{"compound": "hexagonal Zr3Cu4Si2", "space_group": "No. 189", "system": "at the lattice parameters of Zr3Cu4Ge2", "method": "optB88-vdW", "average DOS within approximately ±0.2 eV of the Fermi level [states/eV per atom]": 0.413}
{"compound": "rhombohedral BaNiCu2", "space_group": "No. 166", "method": "SevenNet-0 (machine-learned potential)", "bulk modulus K [GPa]": 56}
{"compound": "tetragonal Al2Sc2Zr", "space_group": "No. 139", "method": "GGA-PBEsol", "bulk modulus K [GPa]": 78}
{"compound": "cubic Cs2NaInH6", "space_group": "No. 225", "system": "at 4.5 GPa", "method": "WC", "calculated bandgap [eV]": 1.32}
{"compound": "tetragonal WPtCu", "space_group": "No. 129", "system": "+1% (110) biaxial strain", "method": "GGA-PBEsol", "frequency of the lowest Γ-point optical mode (negative values denote imaginary frequencies) [cm^-1]": 52.31}
{"compound": "rhombohedral Ga3AlN4", "space_group": "No. 160", "method": "HSE", "calculated bandgap [eV]": 3.45, "measured": "Ga3AlN4 (alloy, P63mc): band gap = 3.95 eV (film, 106 nm, 300 K, spectroscopic ellipsometry)"}
{"compound": "orthorhombic Mg2AuIn", "space_group": "No. 65", "method": "DFT-LDA", "remark": "without LO-TO splitting", "highest-frequency Γ mode without LO–TO splitting [cm^-1]": 300}
{"compound": "tetragonal V4GaSi", "space_group": "No. 123", "method": "SevenNet-l3i5 (machine-learned potential)", "atomic volume [Å^3/atom]": 13.6}